Calculated properties

We ran WC on Rb2PbCd2Se4 (space group C2/m) (+2% uniaxial strain along [010]) and found that its calculated smallest direct gap is 1.838 eV.

When Sc2Ba3S6 (space group I4/mmm, no. 139) (in the unit cell of Ba3Lu2S6) is calculated with HSE06, the calculated smallest direct gap is 2.175 eV.

Experimentally, unstrained La2Se3 (I-43d) has a band gap of 2.3 eV. We ran r2SCAN on La2Se3 (space group C2/m) (on the lattice of Y2Se3) and found that its calculated smallest direct gap is 1.658 eV.

When ordered Ga0.5Al0.5N (space group P4/nmm, no. 129) is calculated with SCAN0, the calculated smallest direct gap is 4.774 eV.

We ran HSE06 on Sc2InGaO6 (space group P-3m1) (-2% uniaxial strain along [0001]) and found that its calculated smallest direct gap is 3.745 eV, its energy relative to the unstrained cell is 3.927 meV/atom and its uniaxial stress, positive in tension is -4.958 GPa.

We ran LDA on SICl (space group P1, no. 1) (in the unit cell of SeICl) (remark: doubtful: it relaxed to a cell whose proportions differ from the given one's by over 8%) and found that its calculated smallest direct gap is 1.242 eV.

When Ga2Ru (space group Fddd, no. 70) (+1.5% (001) biaxial strain) is calculated with WC, the calculated smallest direct gap is 1.001 eV.

As measured, unstrained ZnGaInO4 (R-3m) has a band gap of 3.27 eV (powder, optical gap). We ran r2SCAN on ZnGaInO4 (space group R3m, no. 160) (+1% (0001) biaxial strain) and found that its calculated smallest direct gap is 1.714 eV.

We ran HSE06 on Sn2Ca4SeO7 (space group Pm, no. 6) and found that its calculated smallest direct gap is 1.376 eV.

We ran r2SCAN on NaLiCdO2 (space group C2/m) and found that its calculated smallest direct gap is 1.513 eV.

When HfLa2SrO6 (space group R3, no. 146) is calculated with PBEsol, the calculated smallest direct gap is 4.430 eV.

When ordered ZnSe0.6S0.2Te0.2 (space group Cm, no. 8) (+2% (001) biaxial strain) is calculated with HSE06, the calculated smallest direct gap is 2.036 eV.

We ran HSE06 on SnCs2Se3 (space group Cmcm, no. 63) and found that its calculated smallest direct gap is 1.400 eV.

We ran LDA on HfSr2O4 (space group Pbam, no. 55) and found that its calculated smallest direct gap is 3.314 eV.

When ScGaAl2N4 (space group Cmmm) (+1% biaxial strain in the (100) plane) is calculated with B3PW91, the calculated smallest direct gap is 3.911 eV.

In the lab, unstrained HfO2 (monoclinic, P21/c) shows a smallest direct gap of 5.61 eV (powder, 300 K, diffuse reflectance). We ran HSE06 on m-HfO2 (+1% (010) biaxial strain) and found that its calculated smallest direct gap is 5.763 eV.

We ran LDA on InAl3As4 (space group R3m) and found that its calculated smallest direct gap is 0.751 eV.

We ran LC-ωPBE+SOC on Ag3K3P2 (space group R-3m, no. 166) and found that its calculated smallest direct gap is 5.636 eV.

We ran DSH on Sc2SbAsO6 (space group R3m, no. 160) (+1.6% (10-10) biaxial strain) and found that its calculated smallest direct gap is 6.282 eV.

We ran HSE06 on Sc2Rb2F4Br3Cl (space group I4mm, no. 107) and found that its calculated smallest direct gap is 5.196 eV.

When Cu2SnSiS4 (space group I-42m) is calculated with HISS, the calculated smallest direct gap is 2.253 eV and the hole mass (harmonic mean over directions) is 0.411 m_e.

When CaN2Cl2 (space group C2/m) is calculated with evGW@r2SCAN, the calculated smallest direct gap is 11.19 eV.

When CdZn2S3 (space group Cc) (at 2 GPa) is calculated with DD-r2SCANH, the calculated smallest direct gap is 3.459 eV.

We ran LC-ωPBE on ordered SrS0.5Te0.5 (space group R-3m, no. 166) and found that its calculated smallest direct gap is 7.808 eV.